Simulation summary

## cubic intermetallic PtMgIn [#216]
DFT-r2SCAN results
volume: 21.0 Å³ per atom

## monoclinic Hg3Cd2STe4 [#8]
DFT (LDA) results
volume: 31.7 Å³ per atom

## BaNi3Ga2 [P6/mmm]
DFT-HSE06 results
volume: 16.7 Å³ per atom

## orthorhombic Mg3V2O8 (magnesium orthovanadate) [#64], +0.5% (001) biaxial strain
GAM results
volume: 11.5 Å³ per atom

## trigonal copper titanium fluoride (Cu2TiF6) [#162]
MS2 results
volume: 11.7 Å³ per atom

## rhombohedral ordered Sn0.5Ge0.5 [#166], +2% (0001) biaxial strain
GFN1-xTB (tight binding) results
volume: 29.3 Å³ per atom

## cubic Ta (tantalum metal) [#229], +1% uniaxial strain parallel to [001]
PET-OMat-S (machine-learned potential) results
volume: 18.3 Å³ per atom
measured: unstrained Ta (Im-3m): volume 18.06 Å³/atom (diffraction)

## monoclinic Al3GaAs3Sb [#8], -1% (100) biaxial strain
WC results
volume: 24.3 Å³ per atom

## Sr2AuSb [I4/mmm]
WC results
volume: 29.4 Å³ per atom

## Mn2Ge2STe3 [R3m]
DFT-PBEsol results
remark: not the ground state
volume: 22.5 Å³ per atom

## orthorhombic Zn2OS [#59]
r2SCAN+rVV10 results
volume: 13.4 Å³ per atom

## tetragonal rubidium cesium selenide (RbCsSe) [#129]
SCAN results
volume: 42.7 Å³ per atom